Simulation summary

PrFe4Si2 (Pnma) | PBE | volume: 15.1 Å³/atom
thortveitite-type In$_2$Ge$_2$O$_7$ (C2/m, monoclinic), -1.5% uniaxial strain along [001] | PET-OMAD-S (machine-learned potential) | volume: 13.0 Å³/atom; vs measured: unstrained In2Ge2O7 (C2/m): volume 12.73 Å³/atom (300 K, diffraction)
Ho$_2$Ni$_{14}$Sn$_3$ (R$\bar{3}$m, rhombohedral) | PBE | volume: 14.2 Å³/atom
GeTiO$_4$ (P$\bar{4}$2$_1$m, tetragonal), -0.8% biaxial strain in the (001) plane | PET-OMAD-S (machine-learned potential) | volume: 9.8 Å³/atom
Co$_2$NiSi$_6$ (I4/mmm, tetragonal), +2% uniaxial strain along [100] | PBE | volume: 13.0 Å³/atom
Na$_2$Ni$_2$O$_3$F$_2$ (C2, monoclinic) | PBE+U | volume: 14.9 Å³/atom
Cd$_4$SeTe$_3$ (P3m1, trigonal) | PBE | volume: 35.1 Å³/atom
SnSi$_7$C$_8$ (R3m, rhombohedral), +1% uniaxial strain along [11-20] | PET-OMAD-S (machine-learned potential) | volume: 11.1 Å³/atom
PbBaZr$_2$O$_6$ (P4/mmm, tetragonal), -1% uniaxial strain along [100] | r²SCAN | volume: 14.6 Å³/atom
sphalerite ZnTe | PET-OMAD-S+D3(BJ) (machine-learned potential) | volume: 27.0 Å³/atom; vs measured: volume 28.22 Å³/atom (diffraction)
IrCo$_2$ (C2/c, monoclinic), -1.5% biaxial strain in the (001) plane | MACE-MPA-0 (machine-learned potential) | volume: 11.9 Å³/atom
NbP (I4$_1$md, tetragonal), -1.5% biaxial strain in the (110) plane | AM05 | volume: 15.1 Å³/atom
L12-ordered Fe$_3$Pt | MACE-MPA-0 (machine-learned potential) | volume: 13.1 Å³/atom; vs measured: volume 12.97 Å³/atom (diffraction)
MgHfO$_3$ (Cmce, orthorhombic) | PBEsol | volume: 11.9 Å³/atom
GeSiCSn (R3m, rhombohedral), -3% biaxial strain in the (0001) plane | PET-OMat-S (machine-learned potential) | volume: 18.1 Å³/atom
InAlP$_2$ (P$\bar{4}$m2, tetragonal), +0.5% uniaxial strain along [001] | PBEsol | volume: 22.8 Å³/atom